According to GGA-PBE, D0a Ni<sub>3</sub>Nb (biaxially strained by +1.5% in the (001) plane, cell otherwise fixed) has a density of states within about 0.2 eV of the Fermi energy of 0.670 states/eV per atom. At the GGA-PBE level, VTiO<sub>4</sub> [I-4m2] (+2.4% biaxial strain parallel to (110)) shows a density of states within about 0.2 eV of the Fermi energy of 0.524 states/eV per atom, a spin polarization ratio near the Fermi energy of 96.77 % and a largest on-site spin moment of 0.972 Bohr magnetons. According to GGA-PBE, a two-dimensional (2D) nanosheet of YCl (+1.2% in-plane biaxial strain) has a density of states within about 0.2 eV of the Fermi energy of 1.715 states/eV per atom. According to PBE+D3(BJ), InNbS2Se2 [Pm] (+1.5% uniaxial strain along [001]) (remark: doubtful) has a density of states within about 0.2 eV of the Fermi energy of 0.226 states/eV per atom. At the GGA-PBEsol level, Ni<sub>2</sub>PdFe [Pmm2] (+1.5% shear, axes [010] and [100]) shows a density of states within about 0.2 eV of the Fermi energy of 0.792 states/eV per atom, a spin polarization ratio near the Fermi energy of -62.59 %, a largest on-site spin moment of 3.041 Bohr magnetons, an energy relative to the unstrained structure of 1.079 meV/atom and a shear component of the stress tensor of 1.953 GPa. At the WC level, CrPb [P63/mmc] (on the lattice of CrSb) shows a density of states within about 0.2 eV of the Fermi energy of 1.175 states/eV per atom, an avg. Fermi velocity v<sub>F</sub> of 2.562 10⁵ m/s, a spin polarization ratio near the Fermi energy of -31.33 % and a largest on-site spin moment of 2.784 Bohr magnetons. According to GGA-PBEsol, rock-salt TaC [Fm-3m] has a density of states within about 0.2 eV of the Fermi energy of 0.308 states/eV per atom, an avg. Fermi velocity v<sub>F</sub> of 9.802 10⁵ m/s, a modulus of rigidity (Hill average) of 225.7 GPa, a modulus of elasticity (Hill average) of 556.3 GPa, an elastic constant C<sub>11</sub> of 767.9 GPa and an elastic constant C<sub>12</sub> of 136.1 GPa. As measured, it has a shear modulus of 216 GPa (room-temperature experiment of Brown et al. 1966), a Young's modulus of 560 GPa, a C11 of 550 GPa (B1, single crystal, neutron data) and a C12 of 150 GPa (B1, single crystal, neutron data). At the DFT-LDA level, GaPt<sub>6</sub>As [P4/mmm] shows a density of states within about 0.2 eV of the Fermi energy of 0.700 states/eV per atom. According to GGA-PBE, CoTiSi [P-62m] (ε_[1-100] = -2%, uniaxial) has a density of states within about 0.2 eV of the Fermi energy of 0.711 states/eV per atom, an energy relative to the unstrained structure of 4.034 meV/atom and a σ<sub>uniaxial</sub> (tensile > 0) of -4.976 GPa. According to GGA-PBE, TiPbGe<sub>2</sub> [Pmm2] (lattice fixed to that of PbSiGe<sub>2</sub>) has a density of states within about 0.2 eV of the Fermi energy of 0.601 states/eV per atom and an avg. Fermi velocity v<sub>F</sub> of 2.592 10⁵ m/s. At the GGA-PBE level, Pb<sub>2</sub>W [P6<sub>2</sub>22] (external pressure of 1.5 GPa) shows a density of states within about 0.2 eV of the Fermi energy of 0.674 states/eV per atom. At the DFT-LDA level, ordered NiSi<sub>0.75</sub>Ge<sub>0.25</sub> [Pm] shows a density of states within about 0.2 eV of the Fermi energy of 0.300 states/eV per atom. At the AM05 level, rock-salt PdH (-0.8% biaxial strain parallel to (001)) shows a density of states within about 0.2 eV of the Fermi energy of 0.240 states/eV per atom and an avg. Fermi velocity v<sub>F</sub> of 7.608 10⁵ m/s. According to GGA-PBEsol, Bi<sub>3</sub>Zr<sub>2</sub>Sr<sub>2</sub>Cl<sub>3</sub> [Amm2] has a density of states within about 0.2 eV of the Fermi energy of 0.300 states/eV per atom. At the DFT-LDA level, ordered Ta<sub>0.5</sub>Nb<sub>0.5</sub>Co<sub>3</sub> [P4/mmm] (+1.6% biaxial strain parallel to (001)) shows a density of states within about 0.2 eV of the Fermi energy of 1.112 states/eV per atom. At the LAK level, IrRu<sub>3</sub> [Pmm2] shows a density of states within about 0.2 eV of the Fermi energy of 0.820 states/eV per atom.